| Formula | Symmetry | System | Functional | Remark | Result | experiment |
|---|---|---|---|---|---|---|
| PdPtNi2Si4 | Pm, monoclinic | - | HSE06 | - | density of states within about 0.4 eV of the Fermi energy 0.241 states/eV per atom; highest Γ-point phonon frequency of the simulation cell 411.4 cm-1 | - |
| rock-salt LaTe | Fm-3m | - | GGA-PBEsol | - | bulk modulus B 62 GPa | bulk modulus 60.6 GPa |
| Mg2La | P63/mmc, hexagonal | point defect Pb_Mg (site 1 of 2), 1/24 substitution | rev-vdW-DF2 | - | density of states within about 0.4 eV of the Fermi energy 1.101 states/eV per atom | - |
| Ru2CoCuAl2 | P4/mmm | - | GGA-PBEsol | without LO-TO splitting | ω_max(Γ) 385 cm-1 | - |